DFT results

DFT (PBE) predicts that Zn6S5Se in Cm has a lattice parameter along the a axis of 20.18 Å, a b-axis lattice constant of 3.885 Å and a c lattice constant of 6.722 Å.
DFT (r2SCAN) predicts that a Zn atom occupying an In lattice site (Zn_In) in a sheet of indium monoselenide (1 of 24 replaced) has a lattice parameter along the a axis of 4.037 Å, a vertical height h between the lowest and highest atoms of 5.364 Å, an average of the 4 shortest interatomic distances from the doping site of 2.530 Å and a relative variation of the area per atom of 0.089 %.
DFT (PBEsol) predicts that AlTi4C2Sb in P-6m2 has a lattice parameter along the a axis of 3.116 Å and a c lattice constant of 13.42 Å.
DFT (r2SCAN) gives Ga substituting for Si (site 1 of 2) in GeSi3O8 in C2 (1 in 6) a lattice parameter along the a axis of 7.163 Å, a b-axis lattice constant of 7.133 Å, a c lattice constant of 6.919 Å, an average of the 4 shortest interatomic distances from the doping site of 1.817 Å and a ΔV/V (per-atom volumes) of 2.538 %.
DFT (PBEsol) gives PtCoGeSi in P4mm a lattice parameter along the a axis of 3.287 Å, a c lattice constant of 4.985 Å, a crystal density of 10.94 g/cm3, an avg. NN distance rNN of 2.372 Å and a smallest interatomic separation of 2.324 Å.
DFT (PBEsol) predicts that a Br atom occupying an O lattice site (Br_O) (next to 1 Cd and 3 Mg) in ZnCdMgO3 in P1 (1 of 12 replaced) has a lattice parameter along the a axis of 3.425 Å, a b-axis lattice constant of 5.497 Å, a c lattice constant of 9.209 Å, an average of the 4 shortest interatomic distances from the doping site of 2.594 Å and a ΔV/V (per-atom volumes) of 7.196 %.
DFT (PBEsol) predicts that Pb2BiLiO6 in R3 has a lattice parameter along the a axis of 5.761 Å and a c lattice constant of 14.58 Å.
DFT (PBE) predicts that an Al atom occupying a Si lattice site (Al_Si) in alpha-quartz silicon dioxide in P3121 (1 of 9 replaced) (remark: doubtful) has a lattice parameter along the a axis of 5.098 Å, a c lattice constant of 5.569 Å and a ΔV/V (per-atom volumes) of 4.653 %.
DFT (PBE) gives Ba substituting for Pb in PbFe2ZrO6 in R3 (1 in 4) a lattice parameter along the a axis of 5.468 Å, a c lattice constant of 14.35 Å, an average of the 6 shortest interatomic distances from the doping site of 2.679 Å and a ΔV/V (per-atom volumes) of 0.826 %.
DFT (PBE) gives ordered InP0.25As0.75 in Pmm2 (with +3.6% equibiaxial strain applied parallel to (001)) a lattice parameter along the a axis of 4.492 Å, a b-axis lattice constant of 8.998 Å and a c lattice constant of 5.879 Å.
DFT (PBEsol) predicts that Ti2ZrPb3O9 in Pmm2 has a lattice parameter along the a axis of 3.958 Å, a b-axis lattice constant of 11.77 Å and a c lattice constant of 4.290 Å.
DFT (PBE) gives Sr2CuO4 in I4/mmm a lattice parameter along the a axis of 3.908 Å, a c lattice constant of 12.38 Å, a crystal density of 5.321 g/cm3, an avg. NN distance rNN of 2.108 Å and a smallest interatomic separation of 1.948 Å. Experimentally, Sr2CuO4 (I4/mmm) has a = 3.795, c = 12.507 Å (oxygen content 4-δ).
r2SCAN+D3(BJ) predicts that Bi substituting for Pt (site 2 of 2) in SnPtS2Se2 in P3m1 (25% Bi) has a lattice parameter along the a axis of 3.712 Å, a c lattice constant of 23.38 Å, an average of the 6 shortest interatomic distances from the doping site of 2.761 Å and a ΔV/V (per-atom volumes) of 3.006 %.
PBE+D3(BJ) predicts that ordered ScSbS1.5Te1.5 in Cm has a lattice parameter along the a axis of 19.59 Å, a b-axis lattice constant of 3.925 Å, a c lattice constant of 7.022 Å, a crystal density of 5.061 g/cm3, an avg. NN distance rNN of 2.657 Å and an interaxial angle β in the conventional cell of 99.02 deg.
DFT (PBEsol) predicts that an In atom occupying a Zn lattice site (In_Zn) in hexagonal zinc telluride in P63mc (1 of 18 replaced) has a lattice parameter along the a axis of 4.324 Å, a c lattice constant of 7.074 Å, an average of the 4 shortest interatomic distances from the doping site of 2.866 Å and a ΔV/V (per-atom volumes) of 2.343 %.
PBE+D3(BJ) gives a Br atom occupying a S lattice site (Br_S) (site 3 of 4) in W3NbS8 in Pmm2 (1 of 16 replaced) a lattice parameter along the a axis of 3.191 Å, a b-axis lattice constant of 12.14 Å, a c lattice constant of 5.536 Å, an average of the 3 shortest interatomic distances from the doping site of 2.603 Å and a ΔV/V (per-atom volumes) of 1.332 %.
DFT (r2SCAN) gives an Al atom occupying a Cd lattice site (Al_Cd) (next to 4 Se) in ordered CdSe0.75Te0.25 in Pmm2 (25% Al substitution) a lattice parameter along the a axis of 4.633 Å, a b-axis lattice constant of 8.613 Å, a c lattice constant of 5.859 Å, an average of the 4 shortest interatomic distances from the doping site of 2.502 Å and a ΔV/V (per-atom volumes) of -3.848 %.
DFT (PBE) predicts that Co6Pd in C2/m has a lattice parameter along the a axis of 8.429 Å, a b-axis lattice constant of 2.558 Å, a c lattice constant of 7.599 Å, a crystal density of 9.360 g/cm3, an avg. NN distance rNN of 2.475 Å and an interaxial angle β in the conventional cell of 95.08 deg.
DFT (PBEsol) gives WGeSi in Cmcm a lattice parameter along the a axis of 4.611 Å, a b-axis lattice constant of 8.010 Å, a c lattice constant of 4.604 Å, a crystal density of 11.12 g/cm3, an avg. NN distance rNN of 2.633 Å and a smallest interatomic separation of 2.632 Å.
DFT (PBEsol) gives an Er atom occupying a Ga lattice site (Er_Ga) in gallium(III) arsenide in I-4m2 (+3% (001) epitaxial strain, dopant fraction 1/16) a lattice parameter along the a axis of 4.127 Å, a c lattice constant of 5.577 Å, an average of the 4 shortest interatomic distances from the doping site of 2.737 Å and a ΔV/V (per-atom volumes) of 1.444 %.
DFT (PBE) predicts that a slab model of the (0001) surface of niobium monocarbide (~9 Å thick) has a lattice parameter along the a axis of 3.712 Å, an avg. NN distance rNN of 2.100 Å and a vertical height h between the lowest and highest atoms of 6.705 Å.
DFT (r2SCAN) predicts that titania in P6222 has a lattice parameter along the a axis of 5.720 Å and a c lattice constant of 6.286 Å.
rVV10 predicts that P substituting for Te (next to 3 Mo) in WMoTe4 in P-6m2 (1 in 16) has a lattice parameter along the a axis of 3.587 Å, a c lattice constant of 14.09 Å, an average of the 3 shortest interatomic distances from the doping site of 2.421 Å and a ΔV/V (per-atom volumes) of -1.526 %.
DFT (PBE) gives a Mg atom occupying a Zn lattice site (Mg_Zn) in zinc(II) oxide (25% Mg substitution) a lattice parameter along the a axis of 3.293 Å, a c lattice constant of 5.260 Å, an average of the 4 shortest interatomic distances from the doping site of 1.989 Å and a ΔV/V (per-atom volumes) of -0.502 %.
DFT (PBE) predicts that Si2CGe in R3m has a lattice parameter along the a axis of 3.428 Å and a c lattice constant of 18.00 Å.
DFT (PBEsol) predicts that cadmium hafnate in R3c has a lattice parameter along the a axis of 5.522 Å, a c lattice constant of 14.33 Å, a crystal density of 8.925 g/cm3, an avg. NN distance rNN of 2.082 Å and an average distance d_avg from Hf to the 6 nearest atoms of 2.082 Å.
DFT (PBE) predicts that ordered W0.5Mo0.5Si2 in C2/m has a lattice parameter along the a axis of 8.505 Å, a b-axis lattice constant of 3.224 Å, a c lattice constant of 6.447 Å, a crystal density of 7.962 g/cm3, an avg. NN distance rNN of 2.609 Å and an interaxial angle β in the conventional cell of 112.3 deg.
rev-vdW-DF2 gives SnSb2Te4 in R-3m a lattice parameter along the a axis of 4.363 Å, a c lattice constant of 41.55 Å, a crystal density of 6.346 g/cm3, an avg. NN distance rNN of 3.076 Å and a mean layer spacing of 13.85 Å. Measurements on it find a = 4.304, c = 41.739 Å (trigonal layered R-3m, 300 K, hexagonal setting, powder X-ray diffraction) and a density of 6.493 g/cm³ (trigonal, calculated from lattice parameters).
DFT (PBE) predicts that BiCa2 in I4/mmm has a lattice parameter along the a axis of 4.861 Å, a c lattice constant of 17.01 Å, a crystal density of 4.777 g/cm3, an avg. NN distance rNN of 3.273 Å and a smallest interatomic separation of 3.229 Å. In experiments on it, a = 4.72, c = 16.54 Å (diffraction).
PBE+D3(BJ) gives ordered Hf0.5Zr0.5Se2 in P-3m1 a lattice parameter along the a axis of 3.726 Å and a c lattice constant of 12.10 Å.
PBE+D3(BJ) predicts that a Cl atom occupying a S lattice site (Cl_S) (site 2 of 2) in ordered InTe0.25Se0.25S0.5 in P3m1 (1 of 8 replaced) has a lattice parameter along the a axis of 4.059 Å, a c lattice constant of 16.59 Å, an average of the 3 shortest interatomic distances from the doping site of 2.740 Å and a ΔV/V (per-atom volumes) of 0.777 %.
DFT (r2SCAN) predicts that a nanosheet of MoTaS4 has a lattice parameter along the a axis of 3.274 Å, a b-axis lattice constant of 5.683 Å and a vertical height h between the lowest and highest atoms of 3.101 Å.